{"compound": "L12-ordered Au3Cu", "system": "(001) plane strained biaxially by +1.5%", "method": "DFT (PBE)", "volumetric mass density [g/cm^3]": 16.30, "⟨dNN⟩ [Å]": 2.850, "min. Cu–1NN distance [Å]": 2.850, "longest center-to-vertex distance in the Cu coordination polyhedron [Å]": 2.903, "strain component in the direction normal to (001) [%]": -2.235}
{"compound": "La11Ni4In9", "space_group": "Cmmm", "system": "sheared by +1.12% between the [001] and [010] axes", "method": "DFT (PBEsol)", "near-Fermi-level density of states (DOS, window half-width ≈ 0.4 eV) [states/eV per atom]": 0.737, "total energy per atom referenced to zero strain [meV atom⁻¹]": 0.395, "stress in shear [GPa]": 0.432}
{"compound": "HfTiS4", "space_group": "P-3m1", "system": "+1.2% strain applied along the [0001] axis", "method": "optB88-vdW", "mean atomic volume [Å^3/atom]": 21.1}
{"compound": "CsCdI2Br", "space_group": "Pmm2", "method": "DFT (PBEsol)", "volumetric mass density [g/cm^3]": 5.126, "⟨dNN⟩ [Å]": 3.061}
{"compound": "B2 cesium iodide", "system": "(110) plane strained biaxially by -2.4%", "method": "DFT (PBEsol)", "mean atomic volume [Å^3/atom]": 45.9, "experiment": "unstrained CsI (Pm-3m): volume = 47.62 Å³/atom (diffraction)"}
{"compound": "Ga4Sb3As", "space_group": "P3m1", "method": "SCAN", "theoretical band-gap energy [eV]": 0.00, "experiment": "GaAs0.25Sb0.75 (alloy, F-43m): band gap = 0.68 eV (polycrystal, 300 K, optical)"}
{"compound": "KAlZr2O6", "space_group": "Amm2", "system": "started as Amm2", "method": "DFT (PBEsol)", "theoretical smallest direct gap [eV]": 3.557}
{"compound": "GeSiO4", "space_group": "F-43m", "method": "DFT (PBE)", "volumetric mass density [g/cm^3]": 2.325, "⟨dNN⟩ [Å]": 1.645}
{"compound": "GaAl3N4", "space_group": "Pmc21", "system": "Pmc21 order with 33% unlike pairs", "method": "HSE06@PBE", "theoretical band-gap energy [eV]": 4.65, "experiment": "Al0.75Ga0.25N (alloy, wurtzite, P63mc): band gap = 5.25 eV (film, 300 K, deep-UV photoluminescence)"}
{"compound": "W2Ta2GeSi7", "space_group": "Pm", "method": "DFT (PBEsol)", "mean distance between the tantalum site and the 10 closest atoms [Å]": 2.669}
{"compound": "Rh2As", "space_group": "Fm-3m", "method": "r2SCAN meta-GGA", "C44 [GPa]": 54.32, "Poisson's ratio from the Hill-averaged bulk and shear moduli": 0.336, "polycrystalline longitudinal sound velocity [km s⁻¹]": 5.575, "S-wave velocity of the polycrystalline material [km s⁻¹]": 2.768, "Debye temperature from elastic constants [K]": 371.8}
{"compound": "In4AsN3", "space_group": "P-43m", "method": "MACE-MPA-0 (machine-learned potential)", "remark": "without LO-TO splitting", "ω_max(Γ) [cm^-1]": 453}
{"compound": "TaNb2C3", "space_group": "Cmmm", "method": "DFT (PBEsol)", "near-Fermi-level density of states (DOS, window half-width ≈ 0.4 eV) [states/eV per atom]": 0.333}
{"compound": "MgNiFe4O8", "space_group": "R3m", "method": "DFT (PBEsol)", "remark": "not the ground state; doubtful: the cell isn't fully relaxed", "near-Fermi-level density of states (DOS, window half-width ≈ 0.4 eV) [states/eV per atom]": 0.802, "spin polarization near the Fermi level [%]": -55.57, "highest spin magnetic moment among all atomic sites [Bohr magnetons]": 3.371}
{"compound": "WPO5", "space_group": "Pnma", "system": "-1% uniaxial strain along [010]", "method": "DFT (PBEsol)", "mean atomic volume [Å^3/atom]": 14.1, "experiment": "unstrained WPO5 (Pna21): volume = 13.67 Å³/atom (diffraction)"}
{"compound": "AgGaSeTe", "space_group": "Cm", "system": "-0.8% uniaxial strain along [001]", "method": "DFT (PBEsol)", "mean atomic volume [Å^3/atom]": 22.0}
{"compound": "ScMnCo", "space_group": "Amm2", "system": "-2% biaxial strain in the (100) plane", "method": "MACE-MPA-0 (machine-learned potential)", "total energy per atom referenced to zero strain [meV atom⁻¹]": 9.620, "average in-plane stress (tensile positive) [GPa]": -5.798}
{"compound": "Lu2PdNiGe2", "space_group": "Pmmn", "method": "DFT (PBE)", "magnetic moment per atom [μB per atom]": 0.00}
{"compound": "Ga2AlAs3", "space_group": "P3m1", "method": "HSE06 hybrid DFT", "theoretical band-gap energy [eV]": 1.61}
{"compound": "Li2Ge5", "space_group": "P4/mbm", "method": "MS2", "remark": "doubtful: the k-mesh, or the interpolation on it, may be too coarse", "near-Fermi-level density of states (DOS, window half-width ≈ 0.4 eV) [states/eV per atom]": 0.281}
{"compound": "HfWCSi", "space_group": "R3m", "method": "PET-MAD-S 1.6 (machine-learned potential)", "bulk elastic modulus [GPa]": 199}
{"compound": "Pt4CoAl3", "space_group": "P3m1", "method": "PET-OMat-S (machine-learned potential)", "remark": "without LO-TO splitting", "ω_max(Γ) [cm^-1]": 373}
{"compound": "Hg2SSe", "space_group": "P3m1", "method": "DFT (PBE)", "a [Å]": 4.337, "cell parameter along the c axis [Å]": 7.104, "volumetric mass density [g/cm^3]": 7.352, "⟨dNN⟩ [Å]": 2.631, "min. Se–1NN distance [Å]": 2.689, "longest center-to-vertex distance in the Se coordination polyhedron [Å]": 2.722}
{"compound": "Ni4GeSi3", "space_group": "R3", "method": "DFT (PBE)", "mean atomic volume [Å^3/atom]": 12.0}
{"compound": "cubic CdO2", "space_group": "Pa-3", "method": "MACE-MPA-0+D3(BJ) (machine-learned potential)", "mean atomic volume [Å^3/atom]": 12.7}
{"compound": "InGaN2", "space_group": "P3m1", "system": "(0001) plane strained biaxially by -2%", "method": "GFN1-xTB (tight binding)", "remark": "without LO-TO splitting", "ω_max(Γ) [cm^-1]": 476}
{"compound": "MnFePdNi5", "space_group": "P4/mmm", "method": "DFT (PBE)", "near-Fermi-level density of states (DOS, window half-width ≈ 0.2 eV) [states/eV per atom]": 0.667, "spin polarization near the Fermi level [%]": -38.75, "highest spin magnetic moment among all atomic sites [Bohr magnetons]": 3.445}
{"compound": "PdTeSe", "space_group": "P3m1", "method": "WC", "near-Fermi-level density of states (DOS, window half-width ≈ 0.2 eV) [states/eV per atom]": 0.456, "Fermi velocity averaged over the Fermi surface [10⁵ m/s]": 5.810}
{"compound": "Cd2SeS", "space_group": "Pmn21", "method": "DFT (PBE)", "me* [m_0]": 0.08}
{"compound": "hcp palladium", "space_group": "P63/mmc", "method": "optB86b-vdW", "mean atomic volume [Å^3/atom]": 15.0, "experiment": "Pd (Fm-3m): volume = 14.75 Å³/atom (diffraction)"}
{"compound": "Hf3VC2N2", "space_group": "R3m", "method": "DFT (PBEsol)", "formation energy [eV per atom]": -1.31}
{"compound": "ZnSnO2", "space_group": "P4/nmm", "system": "at 8 GPa", "method": "rev-vdW-DF2", "mean atomic volume [Å^3/atom]": 15.4}